First-principles data

| compound | space group | case | theory | remark | result | measured |
|---|---|---|---|---|---|---|
| cattierite (cobalt disulfide) | - | - | GGA-PBEsol | - | density of states N(E) averaged over approximately EF ± 0.4 eV 0.619 states/eV per atom; spin polarisation of the electronic states near the Fermi level 14.13 %; highest spin moment of any atom 0.709 μB | ordered moment 0.85 μB (for Co, neutron diffraction) |
| ReMoNb2S8 | Pmm2 | +1.6% uniaxial strain along [100], other dimensions held | TPSS | - | density of states N(E) averaged over approximately EF ± 0.4 eV 0.239 states/eV per atom | - |
| WMoN2 | Pmma | - | GGA-PBE | doubtful: the cells may differ in a second way, such as a distortion that only some of them made, so their differences needn't come from the stated change | density of states N(E) averaged over approximately EF ± 0.4 eV 0.446 states/eV per atom; total energy with respect to the Cm-ordered phase 8.262 meV per atom | - |
| Rh5B4 | P63/mmc | at 15 GPa | GGA-PBEsol | - | density of states N(E) averaged over approximately EF ± 0.4 eV 0.305 states/eV per atom | - |
| PtCo2Fe3 | P4/mmm | -2.25% biaxial strain in the (001) plane, other dimensions held | GGA-PBEsol | - | density of states N(E) averaged over approximately EF ± 0.4 eV 1.085 states/eV per atom; spin polarisation of the electronic states near the Fermi level -34.65 %; highest spin moment of any atom 2.590 μB; average of the two in-plane principal stresses (tension taken as positive) -9.831 GPa | - |
| Ti3Sn3P8 | P-6 | at 1 GPa | GGA-PBE | - | density of states N(E) averaged over approximately EF ± 0.4 eV 0.316 states/eV per atom | - |
| HfZr3S8 | Pmmm | - | rev-vdW-DF2 | - | density of states N(E) averaged over approximately EF ± 0.4 eV 0.226 states/eV per atom | - |
| Ti5TlSe8 | C2/m | at 1 GPa | GFN1-xTB (tight binding) | doubtful: it relaxed to a cell whose proportions differ from the given one's by over 8% | density of states N(E) averaged over approximately EF ± 0.4 eV 1.677 states/eV per atom | - |
| AlInCu | Amm2 | +0.5% uniaxial strain along [100] | GGA-PBE | - | density of states N(E) averaged over approximately EF ± 0.4 eV 0.346 states/eV per atom; E_strain 0.116 meV per atom; applied uniaxial stress (σ > 0 for tension) 0.463 GPa | - |
| NiPdGe2 | P21/c | +3% biaxial strain in the (001) plane | GGA-PBE | - | density of states N(E) averaged over approximately EF ± 0.4 eV 0.364 states/eV per atom; E_strain 11.78 meV per atom; average of the two in-plane principal stresses (tension taken as positive) 3.885 GPa | - |
| WV3O8 | Pmmm | - | LAK | - | density of states N(E) averaged over approximately EF ± 0.4 eV 0.346 states/eV per atom; spin polarisation of the electronic states near the Fermi level 87.30 %; highest spin moment of any atom 1.654 μB | - |
| InHf5N6 | C2/m | - | LDA | - | density of states N(E) averaged over approximately EF ± 0.4 eV 0.249 states/eV per atom | - |
| Ru3O4 | Fd-3m | - | r²SCAN | - | density of states N(E) averaged over approximately EF ± 0.4 eV 0.948 states/eV per atom; spin polarisation of the electronic states near the Fermi level -26.90 %; highest spin moment of any atom 1.363 μB | - |
| MnFe2PdNi8 | P4mm | - | GGA-PBE | - | density of states N(E) averaged over approximately EF ± 0.4 eV 0.848 states/eV per atom; spin polarisation of the electronic states near the Fermi level -40.85 %; highest spin moment of any atom 3.247 μB | - |
| Re2W2S3Se5 | P3m1 | - | optB88-vdW | - | density of states N(E) averaged over approximately EF ± 0.4 eV 0.501 states/eV per atom | - |
| Ni3Ga3P4Cl4 | Imm2 | on the lattice of Fe3Ni3P4Cl4 | GGA-PBEsol | doubtful | density of states N(E) averaged over approximately EF ± 0.4 eV 0.284 states/eV per atom | - |
| Au4Zr | Pnma | +3.38% shear strain between [100] and [010] | GGA-PBE | - | density of states N(E) averaged over approximately EF ± 0.4 eV 0.336 states/eV per atom; E_strain 1.807 meV per atom; shear stress 0.957 GPa | - |
| WMoSe2Te2 | P21/m | +2.25% uniaxial strain along [100], other dimensions held | PBE+D3(BJ) | - | density of states N(E) averaged over approximately EF ± 0.4 eV 0.339 states/eV per atom; E_strain 5.942 meV per atom; applied uniaxial stress (σ > 0 for tension) 3.762 GPa | - |
| W6ZnSiSe6 | P-6 | +2.25% uniaxial strain along [0001], other dimensions held | LAK | - | density of states N(E) averaged over approximately EF ± 0.4 eV 0.284 states/eV per atom | - |
| Co6TiGe6 | P6/mmm | - | LDA | - | density of states N(E) averaged over approximately EF ± 0.4 eV 0.811 states/eV per atom | - |
| TaGeSi | P2 | at 8 GPa | r²SCAN | - | density of states N(E) averaged over approximately EF ± 0.4 eV 0.307 states/eV per atom | - |
| Ni2MgP | Pnma | -0.5% uniaxial strain along [001] | r²SCAN | - | density of states N(E) averaged over approximately EF ± 0.4 eV 0.364 states/eV per atom | - |
| Ta5Ge3 | I4/mcm | +1% biaxial strain in the (001) plane, other dimensions held | GGA-PBEsol | - | density of states N(E) averaged over approximately EF ± 0.4 eV 0.390 states/eV per atom | - |
| ReTaS4 | P-3m1 | at 6 GPa | SCAN | - | density of states N(E) averaged over approximately EF ± 0.4 eV 0.650 states/eV per atom | - |
| AlZr6SiC4 | P-6m2 | - | GGA-PBEsol | - | density of states N(E) averaged over approximately EF ± 0.4 eV 0.296 states/eV per atom | - |
| TaHf2Sr3O9 | P-3m1 | - | revPBE | - | density of states N(E) averaged over approximately EF ± 0.4 eV 0.187 states/eV per atom | - |
| Al4Ti8CN3 | P-3m1 | -1% biaxial strain in the (0001) plane | GGA-PBEsol | - | density of states N(E) averaged over approximately EF ± 0.4 eV 0.436 states/eV per atom; E_strain 2.703 meV per atom; average of the two in-plane principal stresses (tension taken as positive) -3.481 GPa | - |
| InAgO | Cmme | - | r²SCAN | doubtful: the average over energy may be far from the value at the Fermi level itself, and can even change the other way | density of states N(E) averaged over approximately EF ± 0.4 eV 0.120 states/eV per atom | - |
| V3Nb3S8 | Pm | +2.4% biaxial strain in the (100) plane, other dimensions held | WC | - | density of states N(E) averaged over approximately EF ± 0.4 eV 0.532 states/eV per atom | - |
| ordered ReSe0.75Te1.25 | Pm | - | r²SCAN+D3(BJ) | - | density of states N(E) averaged over approximately EF ± 0.4 eV 0.494 states/eV per atom | - |
| ordered Hf0.5Zr0.5N | P2/m | - | GGA-PBE | - | density of states N(E) averaged over approximately EF ± 0.4 eV 0.305 states/eV per atom; total energy with respect to the C2/m-ordered phase 7.930 meV per atom | - |
| Mo2WTaSi8 | Pmmm | +1.5% biaxial strain in the (100) plane | GGA-PBEsol | - | density of states N(E) averaged over approximately EF ± 0.4 eV 0.217 states/eV per atom; E_strain 7.828 meV per atom; average of the two in-plane principal stresses (tension taken as positive) 6.210 GPa | - |